First-principles data

When YIn2GaO6 (P-6m2, no. 187) is calculated with rVV10, the volume is 14 Å³/atom. We ran LDA on K2SiF6 (Fm-3m, no. 225) (+0.5% biaxial strain in the (111) plane) and found that its volume is 13 Å³/atom. As measured, unstrained K2SiF6 (Fm-3m) has a volume of 14.95 Å³/atom (298 K, diffraction). When PtNiGeSi (Pm, no. 6) is calculated with PBE, the volume is 15 Å³/atom. We ran Stillinger-Weber (force field) on HgZnSSe (R3m, no. 160) and found that its volume is 24 Å³/atom. We ran PET-OMAD-S+D3(BJ) (machine-learned potential) on In6AlBN2P6 (Imm2, no. 44) (+1.5% uniaxial strain along [010]) and found that its volume is 20 Å³/atom. We ran r2SCAN on Y2Zr2O7 (Fd-3m, no. 227) (-2.4% biaxial strain in the (001) plane) and found that its volume is 13 Å³/atom. When RbPt2S3 (R-3m, no. 166) is calculated with MACE-MPA-0 (machine-learned potential), the volume is 25 Å³/atom. We ran PBE on Li2Sn2C3 (R3m, no. 160) and found that its volume is 15 Å³/atom. We ran MACE-MPA-0 (machine-learned potential) on TaCr3Si4 (R3, no. 146) and found that its volume is 13 Å³/atom. When CuIn2SnO6 (P-6m2) is calculated with CHGNet 0.3.0 (machine-learned potential), the volume is 13 Å³/atom. We ran PBEsol on Ag3In3Bi2 (Pm, no. 6) (+1% biaxial strain in the (001) plane) and found that its volume is 24 Å³/atom. We ran MACE-MPA-0 (machine-learned potential) on BaSrIrO4 (I4mm, no. 107) and found that its volume is 15 Å³/atom.